DFT results

ordered Ba0.5Ca0.5TiO3 [P4/mmm], +3% (001) biaxial strain
functional: PBEsol
lattice constant a: 4.035 Å
lattice parameter c: 7.686 Å
theoretical density: 4.897 g/cm^3
mean nearest-neighbour distance: 2.122 Å
min. Ba–1NN distance: 2.853 Å
maximum distance from Ba to its first-shell neighbors: 2.860 Å

GaB5N3P3 [P3m1], at 1.5 gigapascals
functional: r2SCAN+D3(BJ)
lattice constant a: 2.769 Å
lattice parameter c: 17.38 Å
theoretical density: 3.722 g/cm^3
mean nearest-neighbour distance: 1.735 Å
min. B–1NN distance: 1.547 Å
maximum distance from B to its first-shell neighbors: 1.895 Å

ordered Ta1.5Nb0.5S5 [P4mm], at 2 gigapascals
functional: PBE
lattice constant a: 6.493 Å
lattice parameter c: 11.00 Å
theoretical density: 3.425 g/cm^3
mean nearest-neighbour distance: 2.307 Å
min. S–1NN distance: 2.248 Å
maximum distance from S to its first-shell neighbors: 2.353 Å

ordered Hg0.5Zn0.5S [P3m1]
functional: r2SCAN
lattice constant a: 3.972 Å
lattice parameter c: 33.19 Å
theoretical density: 6.044 g/cm^3
mean nearest-neighbour distance: 2.406 Å
min. Hg–1NN distance: 2.510 Å
maximum distance from Hg to its first-shell neighbors: 2.542 Å

ordered GeHf0.5Ti0.5O3 [I4mm], at 6 gigapascals
functional: r2SCAN
lattice constant a: 5.448 Å
lattice parameter c: 8.270 Å
theoretical density: 6.327 g/cm^3
mean nearest-neighbour distance: 1.950 Å
average distance from the Ti site to its 6 nearest neighbors: 1.958 Å

Pb6S3SeTe2 [C2/m]
functional: PBE
lattice constant a: 14.61 Å
b-axis length: 4.402 Å
lattice parameter c: 12.46 Å
theoretical density: 7.666 g/cm^3
mean nearest-neighbour distance: 3.053 Å
cell angle beta (conventional cell): 115.2 deg

Bi5Sb3 [R3m]
functional: r2SCAN
lattice constant a: 8.943 Å
lattice parameter c: 12.12 Å
theoretical density: 8.370 g/cm^3
mean nearest-neighbour distance: 3.005 Å
min. Sb–1NN distance: 2.996 Å
maximum distance from Sb to its first-shell neighbors: 3.005 Å

In2GaAs3 [P3m1]
functional: PBE
lattice constant a: 4.276 Å
lattice parameter c: 10.49 Å
theoretical density: 5.237 g/cm^3
mean nearest-neighbour distance: 2.583 Å

Bi2VO5 [Cmc21]
functional: PBE+U
lattice constant a: 15.84 Å
b-axis length: 5.731 Å
lattice parameter c: 5.656 Å

Ga2Al2N2AsP [P2], +1.5% (001) biaxial strain
functional: r2SCAN
lattice constant a: 5.058 Å
b-axis length: 5.060 Å
lattice parameter c: 4.950 Å
theoretical density: 4.290 g/cm^3
mean nearest-neighbour distance: 2.093 Å
min. P–1NN distance: 2.309 Å

HfTi5C3N3 [Cm]
functional: r2SCAN
lattice constant a: 13.40 Å
b-axis length: 3.065 Å
lattice parameter c: 6.143 Å
theoretical density: 6.703 g/cm^3
mean nearest-neighbour distance: 2.124 Å
cell angle beta (conventional cell): 103.2 deg

InAlO3 [Cm], -0.8% biaxial strain in the (010) plane
functional: PBEsol
lattice constant a: 11.94 Å
b-axis length: 3.150 Å
lattice parameter c: 5.868 Å
theoretical density: 5.744 g/cm^3
mean nearest-neighbour distance: 1.891 Å
min. Al–1NN distance: 1.762 Å

cubic ZrO2
functional: PBEsol
lattice constant a: 5.067 Å
theoretical density: 6.291 g/cm^3
mean nearest-neighbour distance: 2.194 Å
measured: a = 5.07 Å (fluorite), density = 5.89 g/cm³ (cubic, single crystal, synthetic gem cubic zirconia)

alpha-CsPbI3
functional: r2SCAN
lattice constant a: 6.349 Å
theoretical density: 4.676 g/cm^3
mean nearest-neighbour distance: 3.438 Å
measured: a = 6.289 Å (cubic perovskite)

Sn4NF4Cl [Cm]
functional: rVV10
lattice constant a: 10.04 Å
b-axis length: 8.196 Å
lattice parameter c: 5.347 Å
theoretical density: 4.533 g/cm^3
mean nearest-neighbour distance: 2.197 Å
cell angle beta (conventional cell): 90.77 deg

ordered Sr0.25Ca0.75F2 [Pm-3m], +2% uniaxial strain parallel to [111]
functional: PBEsol
lattice constant a: 5.529 Å
theoretical density: 3.537 g/cm^3
mean nearest-neighbour distance: 2.369 Å
min. F–1NN distance: 2.361 Å
maximum distance from F to its first-shell neighbors: 2.842 Å
average transverse strain: -0.642 %

LiBSe2 [R3m]
functional: PBE
lattice constant a: 3.606 Å
lattice parameter c: 19.77 Å
theoretical density: 3.933 g/cm^3
mean nearest-neighbour distance: 2.114 Å

NbCrCN [P3m1]
functional: PBE
lattice constant a: 2.856 Å
lattice parameter c: 5.524 Å
theoretical density: 7.276 g/cm^3
mean nearest-neighbour distance: 2.103 Å
min. Cr–1NN distance: 2.056 Å
maximum distance from Cr to its first-shell neighbors: 2.078 Å

LiAu3 [Pm-3m]
functional: PBEsol
lattice constant a: 3.983 Å
theoretical density: 15.71 g/cm^3
mean nearest-neighbour distance: 2.816 Å
measured: a = 3.973 Å (diffraction)

AuAgTe4 [P2/c]
functional: r2SCAN
lattice constant a: 9.005 Å
b-axis length: 4.604 Å
lattice parameter c: 10.24 Å
theoretical density: 7.684 g/cm^3
mean nearest-neighbour distance: 2.710 Å
cell angle beta (conventional cell): 123.9 deg
measured: b = 4.478 Å (X-ray structure refinement, on the paper's own axes), density = 8.16 g/cm³ (sylvanite, from specific gravity)

ordered W0.75Mo0.25SeTe [Pmm2], +1.5% (010) biaxial strain
functional: PBE+D3(BJ)
lattice constant a: 3.445 Å
b-axis length: 13.30 Å
lattice parameter c: 5.952 Å
theoretical density: 8.973 g/cm^3
mean nearest-neighbour distance: 2.604 Å
min. Mo–1NN distance: 2.557 Å

In [Pm-3m], at 1 gigapascals
functional: PBE
lattice constant a: 3.057 Å
theoretical density: 6.671 g/cm^3
mean nearest-neighbour distance: 3.057 Å
minimum distance from In to any other atom: 3.057 Å
measured: In (A6, I4/mmm) at ambient pressure: density = 7.31 g/cm³ (298 K)

AgPbAs [P42/mmc], at 6 gigapascals
functional: PBEsol
lattice constant a: 4.814 Å
lattice parameter c: 6.347 Å
theoretical density: 8.806 g/cm^3
mean nearest-neighbour distance: 2.566 Å
min. Ag–1NN distance: 2.407 Å
maximum distance from Ag to its first-shell neighbors: 2.407 Å

CoPtNi [Imm2]
functional: PBE
lattice constant a: 2.653 Å
b-axis length: 3.631 Å
lattice parameter c: 7.874 Å
theoretical density: 13.69 g/cm^3
mean nearest-neighbour distance: 2.568 Å
min. Pt–1NN distance: 2.578 Å